First-principles data

compound, symmetry, theory, remark, result, lab value
sulvanite Cu3VS4, P-43m, PBE+U, -, frequency of the highest optical mode at Γ with LO–TO splitting 444 cm-1, -
rhombohedral SbI3, -, DFT-LDA, -, theoretical energy gap 1.87 eV, band gap 2.2 eV
NaCl-type NaBr, -, optB86b-vdW, -, ω_TO(Γ) 142 cm-1, zone-centre TO phonon 133 cm⁻¹ (rock-salt)
Mn3Ta2O8, I41/a, r2SCAN+D3, D3 may have made this false, a-axis lattice constant 11.187 Å; lattice parameter c 9.768 Å, "a = 11.273 Å (tetragonal anion-deficient fluorite-related, 300 K, powder neutron diffraction)"
RhGa3, P42/mnm, HSE, -, atomic volume 17.3 A^3/atom, RhGa3 (Cmc21): volume 15.56 Å³/atom (diffraction)
pyrophanite (MnTiO3), -, r²SCAN, -, atomic volume 10.7 A^3/atom, volume 10.89 Å³/atom (diffraction)
anatase (TiO2), -, HSE, without LO-TO splitting, ω_max(Γ) 639 cm-1, "highest zone-centre phonon 639 cm⁻¹ (anatase, powder, Raman)"
marcasite-type FeSe2, Pnnm, BEEF-vdW, -, compression modulus 109 GPa, "bulk modulus 121.6 GPa (marcasite type (ferroselite), single crystal, 298 K, second-order Birch-Murnaghan fit to 46 GPa, X-ray diffraction under pressure)"
greenockite (CdS), -, r2SCANh, -, total (electronic + ionic) dielectric constant 8.6, "static permittivity 9.02 (300 K, for shear acoustic mode)"
tetragonal BiOI, -, PBE+D3, -, frequency of the highest optical mode at Γ with LO–TO splitting 475 cm-1, -
filled skutterudite PrFe4P12, -, BEEF-vdW, -, elastic constant C33 313 GPa; elastic constant C44 114 GPa; elastic constant C66 114 GPa, -
Th3P4-type La3S4, -, LAK, -, atomic volume 25.1 A^3/atom, volume 23.76 Å³/atom (diffraction)